GeSiC in Ima2, orthorhombic / DFT (PBEsol) / theoretical band gap 0.00 eV
Zr<sub>3</sub>Rh<sub>2</sub>PdAlIn<sub>2</sub> in Amm2, orthorhombic, +2% biaxial strain parallel to (001), zero out-of-plane strain / rev-vdW-DF2 / theoretical band gap 0.00 eV
NbTaGe in P4/nmm / DFT (PBEsol) / theoretical band gap 0.00 eV
VNi<sub>5</sub> in F-43m, cubic / r2SCAN meta-GGA / theoretical band gap 0.00 eV
LuTlSe<sub>2</sub> in R-3m, rhombohedral / mBJ / theoretical band gap 1.79 eV
BaZnHgGa2 in Imm2 / HSE06 hybrid DFT / theoretical band gap 0.00 eV
orthorhombic barium indate, -1% equibiaxial strain in (001) / DFT (PBEsol) / theoretical band gap 0.99 eV [measured: Ba2In2O5 (Ima2): optical gap = 2.94 eV (at an unstated temperature, by diffuse reflectance spectroscopy, on a polycrystal)]
Co2Pt2Cu3 in C2/m, +1.5% biaxial strain in the (001) plane / HSE03 / theoretical band gap 0.00 eV
cubic perovskite SrNbO<sub>3</sub>, +1.6% equibiaxial strain in (111) / DFT (PBEsol) / theoretical band gap 0.00 eV
CH<sub>6</sub>BF<sub>4</sub>N<sub>3</sub> in R3m, rhombohedral, at 1 gigapascals / DFT-LDA / theoretical band gap 5.56 eV [measured: CH6BF4N3 (R3m) at ambient pressure: optical gap = 6.42 eV (UV transmission cut-off edge)]
ordered Hf<sub>0.5</sub>Zr<sub>1.5</sub>NiGeSi in Cm, monoclinic, -4.5% equibiaxial strain in (010) / DFT-LDA / theoretical band gap 0.00 eV
C<sub>4</sub>H<sub>20</sub>B<sub>4</sub>Cl<sub>2</sub>N<sub>2</sub>O<sub>6</sub> in P-1, triclinic / GW (G0W0@r2SCAN) / theoretical band gap 7.18 eV
LaSiO in C2/m / HISS / theoretical band gap 1.13 eV
FeIr<sub>6</sub>Cu in P4/mmm, tetragonal, uniaxial [110] strain of -2.4% / HSE12s / theoretical band gap 0.00 eV
Sr<sub>2</sub>BiAsO<sub>2</sub>Te<sub>3</sub> in Cm, monoclinic, using the Sr<sub>2</sub>BiSbO<sub>2</sub>Te<sub>3</sub> cell parameters / HSE06 hybrid DFT / theoretical band gap 1.17 eV
NaInAs in C2/m, monoclinic, -1% equibiaxial strain in (001) / TM / theoretical band gap 0.00 eV
InBN2 in P3m1 / rMS-RPBEl / theoretical band gap 0.80 eV
ordered Mn<sub>8</sub>Sn<sub>0.5</sub>Ge<sub>0.5</sub> in C2/m, monoclinic, uniaxial [010] strain of +3.6% / HSE06 hybrid DFT / theoretical band gap 0.00 eV
ordered Mg<sub>0.5</sub>Cd<sub>0.5</sub>Te in Pmc2<sub>1</sub>, orthorhombic / HSE06 hybrid DFT / theoretical band gap 2.36 eV
Nb3TaVN5 in Cm, +2% biaxial strain in the (001) plane / optB88-vdW / theoretical band gap 0.00 eV
InSbSSe<sub>2</sub> in P3m1, trigonal, uniaxial [11-20] strain of -0.5% / HSE06+D3(BJ) / theoretical band gap 0.85 eV
BaPbAl<sub>4</sub>Se<sub>4</sub>Te<sub>4</sub> in C222, orthorhombic / HSE06 hybrid DFT / theoretical band gap 2.57 eV
CaZrN<sub>2</sub>O<sub>8</sub> in P-3, trigonal / HSE06 hybrid DFT / theoretical band gap 4.86 eV
ordered MoVS<sub>0.5</sub>Te<sub>3.5</sub> in P3m1, trigonal, uniaxial [0001] strain of +1% / HSE06+D3(BJ) / theoretical band gap 0.00 eV